Simulation summary

scheelite-type CaMoO4 (space group #88) | evGW0 from r2SCAN | minimum direct band gap (evGW0) 5.99 eV [observed: band gap = 4.5 eV (tetragonal scheelite, single crystal, optical absorption)]
Na2ZrO3 (space group #12) | evGW0 from r2SCAN | minimum direct band gap (evGW0) 7.43 eV
ZrNCl (space group R-3m) | evGW0 from PBE | minimum direct band gap (evGW0) 3.39 eV [observed: smallest direct gap = 3.4 eV (at an unstated temperature, by optical absorption)]
Li3OCl (space group Pm-3m) | evGW0 from r2SCAN | minimum direct band gap (evGW0) 8.24 eV
defect chalcopyrite HgGa2S4 | evGW0 from r2SCAN | minimum direct band gap (evGW0) 3.19 eV [observed: smallest direct gap = 2.85 eV (single crystal, 300 K, approximate, onset of direct transitions, Schottky barrier photosensitivity spectrum)]
O3-NaScO2 (space group #166) | evGW0 from r2SCAN | minimum direct band gap (evGW0) 7.90 eV
Ag2MgF4 (space group #139) | evGW0 from PBE | minimum direct band gap (evGW0) 5.22 eV
Li2CdCl4 (space group #65) | evGW0 from r2SCAN | minimum direct band gap (evGW0) 7.07 eV